[r2SCAN meta-GGA] Na3Mg2MnSe6 [C2/m, monoclinic]: ρ = 4.09 g cm⁻³, signed distance to the hull of all other phases (positive above) = 49 meV/atom, cohesive energy E_c = 3.20 eV/atom, density of states at the Fermi level = 0.43 per eV per atom
[r2SCAN+rVV10] NiI2 [Fd-3m]: net magnetization = 0.0 μ_B/atom
[r2SCAN meta-GGA] rock salt-derived Mg2NbN3 [C2/m, monoclinic]: ρ = 4.88 g cm⁻³, signed distance to the hull of all other phases (positive above) = 18 meV/atom, cohesive energy E_c = 5.26 eV/atom
[r2SCAN meta-GGA] CoNiB2 [Pmn21]: mean atomic volume = 8 Å3/atom
[r2SCAN+U] NaFe11O16 [Cm]: formation energy from the elements = -1.7 eV/atom
[r2SCAN meta-GGA] Ba2ClF3 [P4/nmm, tetragonal]: net magnetization = 0.0 μ_B/atom
[HSE06 hybrid DFT] Hg3AsSe4I [P31c]: theoretical E_g = 2.3 eV [expt.: Hg3AsSe4I (P63mc): optical gap = 2.13 eV (taken as an indirect gap, at an unstated temperature, from a Tauc plot of absorption, on a single crystal)]
[r2SCAN meta-GGA] Li4Pt3O8 [C2/m]: net magnetization = 0.0 μ_B/atom
[r2SCAN+rVV10] GeO2 [P2/m]: ρ = 5.50 g cm⁻³, signed distance to the hull of all other phases (positive above) = 121 meV/atom, cohesive energy E_c = 5.04 eV/atom [expt.: GeO2 (phase not stated): cohesive energy = 5.01 eV per atom (heats of formation); GeO2 (α, tetragonal, P42/mnm): density = 6.239 g/cm³ (293 K)]
[r2SCAN+U] LiAuCr2O4 [P-3m1, trigonal]: maximum magnetic moment on an individual atom = 2.42 Bohr magnetons, J_s = 0.00 T, energy by which FM order is favored over the best competing order = -17 meV per magnetic atom
[HSE06 hybrid DFT] CoAlSb2Se6 [Pmn2_1, orthorhombic]: theoretical minimum direct band gap = 1.63 eV
[r2SCAN+rVV10] Rb6La2I7Br5 [P1, triclinic]: net magnetization = 0.0 μ_B/atom
[r2SCAN+rVV10] Tl2S [P31m]: modulus of rigidity (G) = 11 GPa, modulus of elasticity = 28 GPa
[DFT (PBE)] MnHf(BO3)2 [R-3]: net magnetization = 0.0 μ_B/atom
[r2SCAN meta-GGA] AgAsF6 [R-3m, rhombohedral]: mean atomic volume = 13 Å3/atom
[r2SCAN+U] Rb2MgVF6 [Fm-3m, cubic]: mean atomic volume = 14 Å3/atom
[DFT (PBE)] Pu2RuPd [P4/mmm, tetragonal]: theoretical E_g = 0.0 eV
[r2SCAN+rVV10] KNb3O8 [Pmmn, orthorhombic]: mean atomic volume = 15 Å3/atom [expt.: KNb3O8 (Cmcm): volume = 14.91 Å³/atom (diffraction)]
[r2SCAN+U] AgCoF3 [C2/c, monoclinic]: mean atomic volume = 13 Å3/atom
[the Bethe-Salpeter equation (on r2SCAN's bands)] NaBeF3 [P2_13, cubic], gap: HSE06: lowest singlet exciton binding energy from the Bethe–Salpeter equation = 2.310 eV, energy of the first bright exciton relative to the lowest singlet exciton = 477 meV, total oscillator strength f_tot of the first bright exciton = 5.83 per nm³, oscillator strength of the first bright exciton along its strongest polarization direction = 5.8 per nm³, E(S_1) − E(T_1) = 207.5 meV
[HSE06 hybrid DFT] LiLaGe [Pnma, orthorhombic]: ρ = 5.22 g cm⁻³, signed distance to the hull of all other phases (positive above) = 7 meV/atom
[DFT (PBE)] BaTeO3 [P2_1/m, monoclinic]: mean atomic volume = 19 Å3/atom [expt.: volume = 18.76 Å³/atom (diffraction)]
[DFT (PBE)] TlCdF3 [I4/mcm, tetragonal]: formation energy from the elements = -2.0 eV/atom
[r2SCAN+rVV10] Cs2NaUBr6 [Fm-3m, cubic]: mean atomic volume = 37 Å3/atom
[r2SCANh] ZnAl2S4 [R3m]: theoretical minimum direct band gap = 1.87 eV, ρ = 2.99 g cm⁻³, signed distance to the hull of all other phases (positive above) = 125 meV/atom [expt.: ZnAl2S4 (wurtzite, P63mc): density = 2.727 g/cm³ (prepared at 1100 C, X-ray diffraction)]
[r2SCAN meta-GGA] melilite-type Sr2MgGe2O7: mean atomic volume = 15 Å3/atom
[r2SCAN meta-GGA] Ca2ThMn4Si4 [I4mm, tetragonal]: mean atomic volume = 19 Å3/atom
[r2SCAN+rVV10] InTaS2 [P-3m1, trigonal]: ρ = 7.21 g cm⁻³, signed distance to the hull of all other phases (positive above) = 55 meV/atom, cohesive energy E_c = 5.25 eV/atom, density of states at the Fermi level = 0.46 per eV per atom
[r2SCANh] Sr3GeH2 [Cmcm, orthorhombic]: theoretical E_g = 1.0 eV
[r2SCAN+U] NiUO4 [Imma, orthorhombic]: mean atomic volume = 12 Å3/atom
[r2SCAN meta-GGA] Fe7ZnC [I-4m2]: formation energy from the elements = 0.1 eV/atom
[r2SCAN+rVV10] NaNb3Se6 [P-62m]: ρ = 5.38 g cm⁻³, signed distance to the hull of all other phases (positive above) = 9 meV/atom, cohesive energy E_c = 4.87 eV/atom, density of states at the Fermi level = 0.42 per eV per atom